First-principles data

With optB88-vdW, we obtain for ordered In0.25Ga0.75Se (Cm) (under biaxial strain of +0.8% in the (100) plane) a calculated bandgap of 0.4 eV.

With HSE06@PBE, we obtain for Al1 B1 N2 (P3m1) a calculated bandgap of 5.6 eV.

With GGA-PBE, we obtain for Li2CdSiO4 (C2221) a calculated bandgap of 2.9 eV.

When unstrained LiInO2 (tetragonal, I41/amd) is measured, the band gap is 4.0 eV (powder, UV-vis diffuse reflectance). Calculations on alpha-LiFeO2-type LiInO2 (under uniaxial strain of +1% in the [001] direction) with HSE06@PBE yield a calculated bandgap of 3.3 eV.